Simulation summary

Calculations on Rb2TaNbS6 (Imm2) with optB88-vdW yield a hole mass (harmonic mean over directions) of 0.911 m_e.

With r2SCAN+D3(BJ), we obtain for CsRbAu2Se2 (Amm2) a calculated band gap of 2.03 eV.

With MS-B86bl, we obtain for LiNa2AgI4 (I-42m) a hole mass (harmonic mean over directions) of 2.643 m_e.

With PBEsol, we obtain for MgAgSe2O6 (C2/m, monoclinic) a bulk modulus of 48 GPa.

With SevenNet-l3i5 (machine-learned potential), we obtain for YTlGeI6 (P312, trigonal) (remark: without LO-TO splitting) a highest zone-center phonon of 151 cm⁻¹.

Calculations on CaPb3Se4 (Cmmm, orthorhombic) with HSE06 yield a density of 7.060 g/cm³, a mean distance to the nearest neighbour of 3.036 Å, a lattice constant a of 8.678 Å, a lattice constant b of 12.25 Å, a lattice constant c of 4.326 Å and a mean distance from the Ca site to its 6 nearest neighbours of 3.011 Å.

With PET-OMAD-S (machine-learned potential), we obtain for antiperovskite Sr3PbO (Pm-3m, cubic) (+2% (110) biaxial strain, out-of-plane dimension fixed) (remark: without LO-TO splitting) a highest zone-center phonon of 231 cm⁻¹.

With PET-MAD-S 1.6 (machine-learned potential), we obtain for GaNbF6 (Fm-3m, cubic) a volume of 24.0 Å³ per atom.

With HSE06+D3, we obtain for body-centered cubic sulphur hexafluoride (under 2 GPa pressure) a calculated band gap of 9.37 eV.

With MS2, we obtain for KLiMgSe2 (I-4m2, tetragonal) (remark: doubtful: it includes the strain energy of another functional's geometry) a formation energy of -1.36 eV per atom.

Calculations on Cs2Cd3Zr2S8 (P-1, triclinic) with PBEsol (remark: doubtful) yield an electron effective mass of 0.67 electron masses.

With vdW-DF3-opt2, we obtain for InAlGa2As4 (I-4, tetragonal) a calculated band gap of 0.29 eV.

Calculations on GaBP2 (Cm) with GAM (remark: doubtful) yield an electron effective mass of 0.39 electron masses.

With r2SCAN+rVV10, we obtain for BaCdIn3 (I4mm, tetragonal) a formation energy of -0.49 eV per atom.

Calculations on K2Tl2Se3S (Fmm2, orthorhombic) with HSE06 yield a calculated band gap of 1.99 eV.

With r2SCAN, we obtain for BaInAlGe2 (P3m1, trigonal) a lowest optical phonon at the zone centre (negative if imaginary) of 53.27 cm⁻¹.

In the lab, unstrained Ta2O5 (Amm2) shows a band gap of 4.0 eV (powder, diffuse reflectance). With GW (G₀W₀@r2SCAN), we obtain for Ta2O5 (tantalum(V) oxide) (Pmmn, orthorhombic) (ε_[010] = -3%, uniaxial) a calculated smallest direct gap of 4.751 eV.

With MACE-MPA-0 (machine-learned potential), we obtain for Zr2Hf2CoIrSi4 (C222, orthorhombic) a volume of 16.7 Å³ per atom.

Calculations on K2AuBr4 (P4/mmm, tetragonal) with r2SCAN (remark: doubtful: a missing or small moment may come from starting with too little spin, or none) yield a density of states within about 0.4 eV of the Fermi level of 0.306 states/eV per atom.

As measured, Xe (solid, Fm-3m) at ambient pressure has a band gap of 9.3 eV (55 K). With SCAN+rVV10, we obtain for Xe (P63/mmc) (at 3 GPa) a calculated band gap of 7.12 eV.

Calculations on ordered TiS0.5Se1.5 (Pm, monoclinic) (+3% [100] uniaxial strain, lateral dimensions fixed) with PBEsol yield a density of states within about 0.2 eV of the Fermi level of 0.262 states/eV per atom.

With r2SCAN-L, we obtain for cubic BaFeO3 (Pm-3m) (+1.2% biaxial strain in the (111) plane) a calculated band gap of 0.00 eV.

With r2SCAN+rVV10, we obtain for Ge2Ga2Se5 (R3m) a density of states within about 0.2 eV of the Fermi level of 0.138 states/eV per atom.

Calculations on TaPt2Al (P4/mmm) with PBEsol (remark: without LO-TO splitting) yield a highest zone-center phonon of 313 cm⁻¹.

With PBEsol, we obtain for LaCu2Si (R-3m, rhombohedral) an elastic Debye temperature of 330.2 K.

With r2SCAN, we obtain for Hf2TaCN (R3m, rhombohedral) (cell parameters taken from Hf2ZrCN) a mean distance to the nearest neighbour of 2.294 Å and a mean distance from the Ta site to its 3 nearest neighbours of 2.260 Å.

Calculations on EuC2 (europium dicarbide) (I4/mmm, tetragonal) ((001) in-plane biaxial strain of +2%) with PBEsol yield a lowest optical phonon at the zone centre (negative if imaginary) of 218.1 cm⁻¹.

Calculations on Sc3LiAl2 (P4/mmm, tetragonal) with HSE06 yield a calculated band gap of 0.00 eV.

With r2SCAN+D3(BJ), we obtain for LuYO3 (P21/m) (remark: doubtful) a hole mass (harmonic mean over directions) of 1.534 m_e.

With r2SCAN, we obtain for zinc-blende SiGe (F-43m) (+2.4% biaxial strain in the (110) plane) a density of 3.778 g/cm³, a mean distance to the nearest neighbour of 2.417 Å, a shortest distance from Ge to its first shell of neighbours of 2.417 Å, a longest distance from Ge to its first shell of neighbours of 2.447 Å and a strain normal to the (110) plane of -0.885 %.

Calculations on KAg3HfSe4 (P-43m) with r2SCAN yield a formation energy of -0.84 eV per atom.

With r2SCAN+D3(BJ)-ATM+SOC, we obtain for SnPtS2TeSe (C2/m, monoclinic) a calculated band gap of 0.61 eV.